DFT results

Crystal  Symmetry  experiment  Method  Result
F3OPa  No. 71  -  r²SCAN+rVV10  ρ 6.61 g/cm3; E_coh 6.37 eV atom⁻¹
chalcopyrite AgInS2  I-42d  volume 24.16 Å³/atom (diffraction)  r²SCANh  cell volume per atom 24.6 A^3/atom
NiS2Zr  No. 62  -  r²SCAN  cell volume per atom 17.2 A^3/atom
Ba2CrO6Os  No. 225  -  r²SCAN  magnetization M 0.00 μ_B/atom